Computed values

* Na2Pd3O4 [Immm, orthorhombic]: GW (G0W0 from r²SCAN) calculated largest E_g near the Fermi energy 1.615 eV, calculated energy separation between the highest filled and lowest empty states 1.615 eV
* MnS [Cmc21, orthorhombic]: DFT (r2SCAN) largest local magnetic moment (spin contribution) 4.160 μB; vs experiment: MnS (Fm-3m): ordered moment 4.54 μB (powder, for Mn, 4.2 K, neutron diffraction)
* Hf2ZrVN4 [R3m, rhombohedral], (11-20) surface plane, slab thickness = 7.9 Å: DFT-PBEsol calculated E_gap 0.00 eV
* Zr2TiVC4 [R3m, rhombohedral], Cr_V, 1/4 substitution: PET-OMat-S (machine-learned potential) substitution energy 1.30 eV